{"compound": "Al5P3Sb2", "space_group": "R3m", "method": "PET-OMat-S (machine-learned potential)", "elastic constant C44 [GPa]": 30.56, "Poisson's ratio (Hill average)": 0.271, "Vickers hardness (empirical estimate) [GPa]": 5.173, "longitudinal speed of sound in a polycrystal [km/s]": 5.816, "transverse speed of sound in a polycrystal [km/s]": 3.261, "elastic Debye temperature [K]": 373.1}
{"compound": "Sc3YB4O12", "space_group": "R32", "method": "MACE-MPA-0+D3(BJ) (machine-learned potential)", "elastic constant C44 [GPa]": 37.36}
{"compound": "Ti3Sc4O12", "space_group": "R-3", "method": "SevenNet-l3i5 (machine-learned potential)", "elastic constant C44 [GPa]": 105.8}
{"compound": "Mg2TiZrO6", "space_group": "R3", "method": "rigid-ion Morse (force field)", "elastic constant C44 [GPa]": 53.71, "Poisson's ratio (Hill average)": 0.301, "longitudinal speed of sound in a polycrystal [km/s]": 7.715, "transverse speed of sound in a polycrystal [km/s]": 4.114, "elastic Debye temperature [K]": 610.9}
{"compound": "CoMgO2", "space_group": "P3m1", "method": "PET-OMat-S (machine-learned potential)", "remark": "not the ground state", "elastic constant C44 [GPa]": 36.96}
{"compound": "InGaS2", "space_group": "P-6m2", "system": "on the lattice of InGaSe2", "method": "PET-OMAD-S+D3(BJ) (machine-learned potential)", "elastic constant C44 [GPa]": 7.49, "Poisson's ratio (Hill average)": 0.142}
{"compound": "In4PAs3", "space_group": "I-42m", "method": "GFN1-xTB (tight binding)", "elastic constant C44 [GPa]": 21.08, "Poisson's ratio (Hill average)": 0.368, "Vickers hardness (empirical estimate) [GPa]": 2.455, "longitudinal speed of sound in a polycrystal [km/s]": 3.807, "transverse speed of sound in a polycrystal [km/s]": 1.740, "elastic Debye temperature [K]": 193.1}
{"compound": "B2 RuAl", "space_group": "Pm-3m", "system": "on the lattice of RuGa", "method": "LDA", "elastic constant C44 [GPa]": 134.4, "Poisson's ratio (Hill average)": 0.280, "longitudinal speed of sound in a polycrystal [km/s]": 6.752, "transverse speed of sound in a polycrystal [km/s]": 3.735, "elastic Debye temperature [K]": 525.8, "experiment": "unstrained RuAl (Pm-3m): Poisson's ratio = 0.28 (polycrystal, experimental column of Table 8)"}
{"compound": "FeAlO3", "space_group": "R3c", "method": "MACE-MPA-0 (machine-learned potential)", "remark": "not the ground state", "elastic constant C44 [GPa]": 81.20, "Poisson's ratio (Hill average)": 0.296, "longitudinal speed of sound in a polycrystal [km/s]": 8.255, "transverse speed of sound in a polycrystal [km/s]": 4.447, "elastic Debye temperature [K]": 694.0}
{"compound": "GdV2Ge2", "space_group": "I4/mmm", "method": "PET-OMat-S (machine-learned potential)", "elastic constant C44 [GPa]": 85.58, "Poisson's ratio (Hill average)": 0.311}
{"compound": "Ga3As2Sb", "space_group": "P3m1", "method": "SevenNet-0 (machine-learned potential)", "elastic constant C44 [GPa]": 15.38, "Poisson's ratio (Hill average)": 0.324, "Vickers hardness (empirical estimate) [GPa]": 2.823, "longitudinal speed of sound in a polycrystal [km/s]": 3.721, "transverse speed of sound in a polycrystal [km/s]": 1.899, "elastic Debye temperature [K]": 214.8}
{"compound": "WSiC2", "space_group": "P3m1", "method": "PET-OMat-S (machine-learned potential)", "elastic constant C44 [GPa]": 46.06, "Poisson's ratio (Hill average)": 0.347, "longitudinal speed of sound in a polycrystal [km/s]": 6.170, "transverse speed of sound in a polycrystal [km/s]": 2.984, "elastic Debye temperature [K]": 440.1}